CeZnPO (R-3m)
functional: HSE
magnetic moment: 0.25 μB/atom

Na2ScTiSe4 (P2/m)
functional: r²SCAN
magnetic moment: 0.12 μB/atom

cesium manganese tribromide (CsMnBr3) (P63/mmc), -1% biaxial strain in the (0001) plane
functional: GGA-PBEsol
remark: not the ground state
electron effective mass: 1.31 m_e

YInGaN3 (Imm2)
functional: PET-OMat-S (machine-learned potential)
lowest optical phonon at the zone centre (negative if imaginary): -193.2 cm⁻¹

Ti8CoPd3 (P4/mmm)
functional: SCAN+rVV10
density of states within about 0.4 eV of the Fermi level: 0.689 states/eV per atom
spin polarisation near the Fermi level: 2.25 %
largest spin moment on one atom: 1.252 μB

LAO (LaAlO3) (P21/m)
functional: GGA-PBEsol
bulk modulus: 125 GPa
experiment: LaAlO3 (R-3c): bulk modulus = 190 GPa

Mg4Pd3Cu (Cmcm)
functional: r²SCAN
formation energy: -0.55 eV/atom

Cd4SnO5 (I4)
functional: r²SCAN
hole mass (harmonic mean over directions): 1.280 m_e

C4H9N (P21/c)
functional: rev-vdW-DF2
calculated band gap: 5.13 eV

CoSn2Si2 (C2/m)
functional: TM
density of states within about 0.2 eV of the Fermi level: 0.467 states/eV per atom

SrAgAl3Ga3 (P4mm)
functional: SCAN
remark: doubtful
density of states within about 0.2 eV of the Fermi level: 0.236 states/eV per atom

Sc3AuIn2 (P4/mmm)
functional: SOGGA
lowest optical phonon at the zone centre (negative if imaginary): 64.43 cm⁻¹

NaHg2GaS4 (Ama2)
functional: optB88-vdW
remark: doubtful
hole mass (harmonic mean over directions): 0.561 m_e

Fe4C3O (R-3m)
functional: MACE-MPA-0 (machine-learned potential)
lowest optical phonon at the zone centre (negative if imaginary): -148.0 cm⁻¹

SnGe5 (Cm), at 1 GPa
functional: GFN1-xTB (tight binding)
volume: 25.1 Å³/atom

Pb2SnSTeSe (Cmcm)
functional: GGA-PBEsol
volume: 28.8 Å³/atom